DFT results

MgZnAsI (P3m1) by SevenNet-0 (machine-learned potential) → bulk modulus B 29 GPa
ordered Mg2Hf0.5Zr0.5O4 (C2/m) by MACE-MPA-0 (machine-learned potential) → bulk modulus B 142 GPa
ordered Ga0.5Al0.5As0.5Sb0.5 (Pmm2) by DFT (PBEsol) → bulk modulus B 60 GPa
ordered Mo5Ge1.5Si1.5 (Fmm2) by PET-OMat-S (machine-learned potential) → bulk modulus B 216 GPa
MoAg (R-3m) by DFT (PBEsol) → bulk modulus B 195 GPa
ordered Zr0.5Ti0.5CoP (P-4m2) by PET-OMat-S+D3(BJ) (machine-learned potential) → bulk modulus B 187 GPa
ZrAg (R-3m) by PET-MAD-S 1.6 (machine-learned potential) → bulk modulus B 69 GPa
ordered Cd0.5Zn0.5Te (R3m) by DFT (PBEsol) → bulk modulus B 45 GPa
L12 Pd3Fe (Pm-3m) by DFT (PBE) → bulk modulus B 170 GPa [experiment: bulk modulus = 188 GPa (atomically ordered cubic (Cu3Au type), single crystal, high-pressure single-crystal neutron diffraction)]
YAlO3 (R32) by MACE-MPA-0 (machine-learned potential) → bulk modulus B 174 GPa [experiment: YAlO3 (GdFeO3-type perovskite, Pnma): bulk modulus = 192 GPa (isothermal, from high-pressure compression)]
CdPb2Te3 (C2) by rev-vdW-DF2 → bulk modulus B 32 GPa
ZrSeTe (P3m1) by r2SCAN+rVV10 → bulk modulus B 30 GPa
PtIrCu2 (R3m) by SevenNet-l3i5 (machine-learned potential) → bulk modulus B 222 GPa
Mg5Hg3S4Se4 (R3m) by PET-OMat-S (machine-learned potential) → bulk modulus B 47 GPa
3C-AlN by DFT (PBEsol) → bulk modulus B 202 GPa [experiment: AlN (wurtzite, P63mc): bulk modulus = 220 GPa]
ordered PtSn0.5Si0.5 (Pmc2_1) by PET-MAD-S 1.6 (machine-learned potential) → bulk modulus B 85 GPa